With HSE12s, we obtain for a neutral vacancy on the indium sublattice (V_In) in tetragonal MgIn2Ga9 [P4/mmm, tetragonal] (24-atom cell) a density of states within about 0.4 eV of the Fermi level of 0.349 states/eV per atom.
With DFT-HSE06, we obtain for hafnium replacing iron (Hf_Fe) in CuAl2-type iron digermanide (1 in 8) a density of states within about 0.4 eV of the Fermi level of 0.266 states/eV per atom, a spin polarisation near the Fermi level of 17.79 % and a largest spin moment on one atom of 2.742 μB.
Calculations on Bi substituting for Ta in C15 TaV2 [Fd-3m] (12.5% Bi) with DFT-HSE06 yield a density of states within about 0.4 eV of the Fermi level of 0.703 states/eV per atom.
Calculations on monoclinic Sr2Cu2Zn [C2/m, monoclinic] with DFT-HSE06 yield a density of states within about 0.4 eV of the Fermi level of 0.457 states/eV per atom.
With mBEEF, we obtain for niobium replacing tantalum (Nb_Ta) (next to 4 Ge and 1 Si) in tetragonal ordered TaVGe0.5Si0.5 [P4mm, tetragonal] (1 in 8) a density of states within about 0.4 eV of the Fermi level of 0.525 states/eV per atom.
With GAM, we obtain for cobalt replacing gold (Co_Au) in L12 AuCu3 [Pm-3m, cubic] (1 in 8) a density of states within about 0.4 eV of the Fermi level of 0.355 states/eV per atom, a spin polarisation near the Fermi level of -19.57 % and a largest spin moment on one atom of 1.700 μB.
Calculations on strontium replacing tantalum (Sr_Ta) (site 1 of 2) in 6R-tantalum diselenide (1 in 8) with optB88-vdW yield a density of states within about 0.4 eV of the Fermi level of 0.494 states/eV per atom.
With TM, we obtain for HfSc3Ge4Sb4 [I4mm] (remark: doubtful) a density of states within about 0.4 eV of the Fermi level of 0.526 states/eV per atom.
With DFT-PBEsol, we obtain for tetragonal TaW2Mo3 [P4/mmm, tetragonal] a density of states within about 0.4 eV of the Fermi level of 0.498 states/eV per atom.
Calculations on nickel replacing manganese (Ni_Mn) in tetragonal manganese aluminum (MnAl) [P4/mmm, tetragonal] (12.5% Ni) with DFT-r2SCAN yield a density of states within about 0.4 eV of the Fermi level of 0.503 states/eV per atom, a spin polarisation near the Fermi level of -33.42 %, a net spin moment of the cell of 17.41 μB and a largest spin moment on one atom of 2.714 μB.
With SOGGA, we obtain for silver replacing platinum (Ag_Pt) (next to 6 Al, 2 Ni and 4 Pt) in monoclinic Pt3NiAl2 [C2/m, monoclinic] (1 in 18) a density of states within about 0.4 eV of the Fermi level of 0.386 states/eV per atom.
Calculations on tetragonal Zr4PtCu [P4/mmm, tetragonal] with optB88-vdW yield a density of states within about 0.4 eV of the Fermi level of 0.732 states/eV per atom.
In experiments on Fe2B (I4/mcm), the ordered moment is 1.9 μB (tetragonal CuAl2-type, for Fe). Calculations on tetragonal Fe2B [I4/mcm] with HSEsol yield a density of states within about 0.4 eV of the Fermi level of 0.309 states/eV per atom, a spin polarisation near the Fermi level of -22.77 % and a largest spin moment on one atom of 2.828 μB.
With HSE06+D3(BJ), we obtain for YSnSe2O [P4/nmm] a density of states within about 0.4 eV of the Fermi level of 0.117 states/eV per atom.
Calculations on scandium replacing hafnium (Sc_Hf) (8-fold site) in hexagonal Hf5Ir3 [P63/mcm, hexagonal] (1 in 20) with DFT-PBEsol yield a density of states within about 0.4 eV of the Fermi level of 0.848 states/eV per atom.
With LDA (VWN), we obtain for monoclinic NbPtAg4 [P2/m, monoclinic] a density of states within about 0.4 eV of the Fermi level of 0.668 states/eV per atom.
Calculations on NbWMoCo5 [Amm2] with DFT-PBEsol yield a density of states within about 0.4 eV of the Fermi level of 1.078 states/eV per atom, a spin polarisation near the Fermi level of 1.45 % and a largest spin moment on one atom of 0.455 μB.
Calculations on palladium replacing iridium (Pd_Ir) in hexagonal CrIr [P-6m2, hexagonal] (1 in 18) with DFT-PBEsol yield a density of states within about 0.4 eV of the Fermi level of 0.940 states/eV per atom.
Calculations on Mg2MoPd9 [P4/mmm] with DFT-HSE06 yield a density of states within about 0.4 eV of the Fermi level of 0.451 states/eV per atom.
With DFT-r2SCAN, we obtain for a neutral vacancy on the nitrogen sublattice (V_N) (site 4 of 4) in tetragonal TaNb4CN4 [I4mm, tetragonal] (50-atom cell) (remark: doubtful: the average over energy may be far from the value at the Fermi level itself, and can even change the other way) a density of states within about 0.4 eV of the Fermi level of 0.358 states/eV per atom.
Calculations on orthorhombic MoPtNi2 [Pnma, orthorhombic] with DFT-PBEsol yield a density of states within about 0.4 eV of the Fermi level of 0.793 states/eV per atom.
Calculations on Sr2ScPd7P3 [I-4m2] with DFT-r2SCAN yield a density of states within about 0.4 eV of the Fermi level of 0.389 states/eV per atom.
Calculations on cadmium replacing platinum (Cd_Pt) in damiaoite (PtIn2) (25% Cd) with MS0 yield a density of states within about 0.4 eV of the Fermi level of 0.379 states/eV per atom.
Calculations on indium replacing gallium (In_Ga) (5-fold site) in orthorhombic Ca2CuGa3Al4 [C222, orthorhombic] (1 in 9) with DFT-PBEsol yield a density of states within about 0.4 eV of the Fermi level of 0.277 states/eV per atom.